- trigonal In₂CuSn intermetallic (P3m1, no. 156): PBE atomic volume 23.6 Å3/atom
- hexagonal niobium tungsten silicide Nb₃W₂Si₃ (P6₃/mcm, no. 193): MACE-MPA-0 (machine-learned potential) lowest zone-center optical phonon frequency (negative if imaginary) 70.55 cm-1
- orthorhombic AlB₅As₆ (Amm2, no. 38): LDA (remark: doubtful: it includes the strain energy of another functional's geometry) formation enthalpy 0.51 eV per atom
- stannite Cu2CdSnS4 (I-42m): PBE mass density 4.621 g/cm^3, mean NN distance 2.378 Å, unit-cell parameter a 5.634 Å, lattice parameter c 11.02 Å, ⟨d_NN⟩ (Cd site, 4-fold coordination) 2.571 Å; vs experimental value: density = 4.766 g/cm³ (tetragonal, X-ray density), a = 5.586, c = 10.834 Å (stannite, 300 K)
- tetragonal FePd₂PtNi₄ intermetallic (P4mm, no. 99): EAM (force field) elastic constant C44 93.72 GPa, isotropic Poisson ratio (VRH) 0.352, aggregate compressional wave velocity V_P 4.609 km/s, polycrystalline shear wave velocity 2.200 km/s, Debye temperature (elastic) 318.8 K
- monoclinic niobium titanium tungsten silicide NbTiWSi₆ (P2, no. 3): PET-OMAD-S (machine-learned potential) (remark: without LO-TO splitting) top zone-centre optical mode 401 cm-1
- rhombohedral iron tin silicide Fe₄SnSi₃ (R3, no. 146), uniaxial strain ε = +0.5% along [0001]: PBE unit-cell parameter a 6.471 Å, lattice parameter c 8.298 Å, mass density 7.058 g/cm^3, mean NN distance 2.346 Å, shortest bond length from Sn to its first coordination sphere 2.532 Å, longest Sn–X distance (X = first-shell neighbor) 2.903 Å
- Li2Y (Fd-3m): r²SCAN atomic volume 24.4 Å3/atom
- Ba2BiTaO6 (Amm2): r²SCAN+rVV10 (remark: doubtful) electron band mass 4.41 m_e
- AlB7N6P2 (Pm): PBE+D3(BJ) unit-cell parameter a 4.332 Å, b lattice parameter 2.565 Å, lattice parameter c 16.95 Å, mass density 2.199 g/cm^3, mean NN distance 1.593 Å, β (conventional cell) 94.42 deg
- O3-NaScO₂, +1.5% isotropic strain within the (0001) plane: PBEsol unit-cell parameter a 3.198 Å, lattice parameter c 16.11 Å, mass density 3.489 g/cm^3, mean NN distance 2.217 Å, shortest bond length from Sc to its first coordination sphere 2.142 Å, longest Sc–X distance (X = first-shell neighbor) 2.142 Å; vs experimental value: unstrained NaScO2 (R-3m): a = 3.166, c = 16.27 Å (diffraction)
- rhombohedral GeAs₂STe₃ (R3m, no. 160): r²SCAN+rVV10 calculated VBM–CBM gap 0.00 eV
- monoclinic WMo₂ intermetallic (C2/m, no. 12): RPBE calculated VBM–CBM gap 0.00 eV
- tetragonal perovskite lead titanate: GW (G₀W₀@PBEsol) calculated VBM–CBM gap 3.52 eV
- orthorhombic niobium zirconium oxide Nb₃ZrO₈ (Cmmm, no. 65): PBE (remark: doubtful) mean density of states in a window of roughly ±0.4 eV centred on E_F 0.837 states/eV per atom
- 2H-SiC (P63mc), +1.5% biaxial strain in the (0001) plane: GW (G₀W₀@PBE) calculated lowest direct band-gap energy E_dir 4.744 eV; vs experimental value: unstrained SiC (cubic, F-43m): smallest direct gap = 6.0 eV (300 K)
- wurtzite aluminum arsenide, lattice fixed to that of GaAs: revTPSS calculated VBM–CBM gap 1.79 eV; vs experimental value: unstrained AlAs (F-43m): band gap = 2.17 eV (298 K)
- HfZrSe₃Te, free-standing 2D crystal: rSCAN (remark: doubtful) mean density of states in a window of roughly ±0.2 eV centred on E_F 0.077 states/eV per atom
- tetragonal Ruddlesden–Popper La4310: PBEsol mean density of states in a window of roughly ±0.4 eV centred on E_F 0.233 states/eV per atom, degree of spin polarisation around E_F -10.69 %
- CrMoN2 (P-3m1), -1.5% biaxial strain in the (11-20) plane: PBE (remark: doubtful) unit-cell parameter a 2.771 Å, lattice parameter c 5.315 Å, mass density 8.165 g/cm^3, mean NN distance 2.052 Å, shortest bond length from Mo to its first coordination sphere 2.146 Å, longest Mo–X distance (X = first-shell neighbor) 2.154 Å
- monoclinic indium scandium aluminum nitride In₂ScAlN₄ (Pm, no. 6): PBEsol electron band mass 0.16 m_e
- monoclinic magnesium zinc cadmium oxide Mg₃Zn₂CdO₆ (Pm, no. 6), uniaxial strain ε = -0.8% along [010]: r²SCAN ΔE vs. the undeformed cell 0.351 meV/atom, uniaxial stress (tension positive) -0.871 GPa
- trigonal Rh₃Co₇ intermetallic (P3m1, no. 156), +1% isotropic strain within the (0001) plane: PBEsol net magnetization 1.23 μB/atom
- rock-salt TlBr (Fm-3m): r²SCAN calculated VBM–CBM gap 2.51 eV; vs experimental value: TlBr (cubic, Pm-3m): band gap = 2.68 eV (298 K)